DFT results

Q: What does DFT-PBEsol give for a (100)-oriented surface of Ni2Ge3O8 (No. 12) (4.7 Å thick layer)?
A: The magnetic moment per atom is 0.3 μB/atom.

Task: estimate the TASK result for a (110)-oriented surface of fluorite neptunia (9.4 Å thick layer).
Answer: magnetic moment per atom 1.0 μB/atom

Q: What does DFT (r2SCAN) give for a (110) film of Ti3Te4 (about 7 Å thick, with S for the outermost Te)?
A: The magnetic moment per atom is 0.3 μB/atom.

Task: estimate the HLE16 result for a (100)-oriented surface of Rb4IrO4 (No. 87) (16.3 Å thick layer) (remark: not the ground state).
Answer: magnetic moment per atom 0.3 μB/atom

Task: estimate the DFT (r2SCAN) result for MgNi3 (No. 194).
Answer: magnetic moment per atom 0.4 μB/atom

Task: estimate the r2SCAN-L result for MgVO3 (No. 63).
Answer: magnetic moment per atom 0.2 μB/atom

Task: estimate the vdW-DF2 result for Gd2CoAl4Ge2 (I4/mmm).
Answer: magnetic moment per atom 1.6 μB/atom

Task: estimate the r2SCAN+rVV10 result for CoCu (R-3m).
Answer: magnetic moment per atom 0.9 μB/atom

Task: estimate the HISS result for perovskite gadolinium nickelate (No. 62).
Answer: magnetic moment per atom 1.6 μB/atom
When it is measured, the saturation moment per atom is 1.5 μB (powder, in a saturating field, 2 K, magnetization to 14 T).

Task: estimate the DFT-PBEsol result for the (100) surface of FePt3 (I4/mmm) (7.7 Å film).
Answer: magnetic moment per atom 1.0 μB/atom

Q: What does hybrid DFT (HSE06) give for a (11-20)-oriented surface of IrCo4Ni3 (No. 156) (6.3 Å thick layer) (remark: doubtful: the cells may be in different spin or electronic states, so their differences needn't come from the stated change)?
A: The magnetic moment per atom is 1.4 μB/atom.

Task: estimate the hybrid DFT (HSE06) result for a (0001) surface slab of RuIr2Co2 (~10 Å thick, indexed on the ordered crystal's axes, outermost Ir replaced by Ag).
Answer: magnetic moment per atom 1.0 μB/atom